As1 Fe8 S7 (P4mm, #99); derived from a Pourbaix diagram (r²SCAN, with tabulated energies of ions and oxides); maximum Pourbaix decomposition energy per Fe atom at pH 0 from −0.2 to 0.2 V: 1.03 eV